Calculated properties

ilmenite-type calcium stannate, lead substituting for tin (Pb_{Sn}), 1 in 8 by HSE06 hybrid DFT => calculated largest eigenvalue gap in the neighborhood of the Fermi level 4.256 eV, calculated E_gap (HOMO-LUMO) 4.256 eV [measured: undoped CaSnO3 (R-3): band gap 4.4 eV (powder, optical absorption)]
barium silver titanium fluoride BaAg2TiF8 (P2/m, no. 10) by r2SCAN+D3(BJ)-ATM => calculated largest eigenvalue gap in the neighborhood of the Fermi level 2.182 eV, calculated E_gap (HOMO-LUMO) 2.182 eV
cadmium zinc telluride CdZn5Te6 (R3, no. 146) by HSE06 hybrid DFT => calculated largest eigenvalue gap in the neighborhood of the Fermi level 2.012 eV, calculated E_gap (HOMO-LUMO) 2.012 eV
ordered In0.75Al0.25P0.25As0.75 (Pmm2, no. 25), gallium substituting for aluminum (Ga_{Al}), 1 in 4 by HSE06 hybrid DFT => calculated largest eigenvalue gap in the neighborhood of the Fermi level 0.943 eV, calculated E_gap (HOMO-LUMO) 0.943 eV